DFT results

crystal; symmetry; case; method; remark; highest-frequency Γ mode without LO–TO splitting [cm^-1]; measured
AgMnO2; C2/m; -2% biaxial strain in the (100) plane; PET-OMat-S (machine-learned potential); "not the ground state; without LO-TO splitting"; 607; -
Bi2 Ge1 Te4; R-3m; -0.75% uniaxial strain along [1-100]; r2SCAN+rVV10; without LO-TO splitting; 154; unstrained Bi2 Ge1 Te4 (R-3m): highest zone-centre phonon = 159.8 cm⁻¹ (single crystal, 4 K, Raman scattering)
wolframite-type GaTaO4; -; +2.4% biaxial strain in the (001) plane; DFT-PBEsol; without LO-TO splitting; 791; -
C1 P1 Ta4; C2/m; -; DFT-PBEsol; without LO-TO splitting; 608; -
SmIr2Si2; I4/mmm; -; MACE-MPA-0 (machine-learned potential); without LO-TO splitting; 419; -
Ca2As2O7; C2/m; on the lattice of Ca2Ta2O7; DFT-PBEsol; without LO-TO splitting; 881; -
beta-Y2Si2O7; C2/m; +1.5% biaxial strain in the (100) plane; DFT-r2SCAN; without LO-TO splitting; 1086; -
C2 Ta1 Ti1; R3m; -; DFT-PBEsol; without LO-TO splitting; 721; -
Ca2 Cu1 O3; Immm; -3% uniaxial strain along [100], other dimensions held; PET-OMat-S (machine-learned potential); without LO-TO splitting; 629; unstrained Ca2 Cu1 O3 (Immm): highest zone-centre phonon = 670 cm⁻¹ (powder, FTIR transmission)
Hf1 Mo4 Ta1 W2; P4/mmm; -; DFT-PBEsol; without LO-TO splitting; 254; -
Au3 Ga1 In2 O6; C2/m; -; DFT-PBEsol; without LO-TO splitting; 636; -
Ag1 Ga1 Pd2 Sr1; I-4m2; -; PET-OMAD-S (machine-learned potential); without LO-TO splitting; 189; -
hexagonal La2O3; -; -; DFT-r2SCAN; without LO-TO splitting; 441; highest zone-centre phonon = 408 cm⁻¹ (single crystal, Raman spectroscopy)
Nb2GaC MAX phase; P6_3/mmc; -; vdW-DF2; without LO-TO splitting; 571; -
Cd1 Li1 P1 Te4; I-4; -2.4% uniaxial strain along [110], other dimensions held; PET-OMat-S (machine-learned potential); without LO-TO splitting; 344; -
Cu3Au-type NbIr3; -; +1.5% biaxial strain in the (001) plane; SevenNet-l3i5 (machine-learned potential); without LO-TO splitting; 173; -
Cu2InAlSe4; I-4; -; SevenNet-l3i5+D3(BJ) (machine-learned potential); without LO-TO splitting; 346; -
Al3BN2P2; P-4m2; -; DFT-r2SCAN; without LO-TO splitting; 731; -
Cu4 S6 Si1 Sn1; Cm; -3.6% biaxial strain in the (001) plane; DFT-PBEsol; without LO-TO splitting; 542; -
Hf1 Na2 O6 W1; R-3; -; MACE-MPA-0 (machine-learned potential); without LO-TO splitting; 890; -
NiAs-type BaO; P63/mmc; +2.4% uniaxial strain along [1-100], other dimensions held; WC; without LO-TO splitting; 418; unstrained BaO (Fm-3m): highest zone-centre phonon = 146 cm⁻¹ (infrared TO mode)
Pt1 Te2; Pnnm; -; HISS; without LO-TO splitting; 166; -
Sr2Pb4Te5S; C2/m; -; DFT-PBEsol; without LO-TO splitting; 196; -
solid hydrogen peroxide (HO); P4_12_12; -; vdW-DF-cx; without LO-TO splitting; 2806; -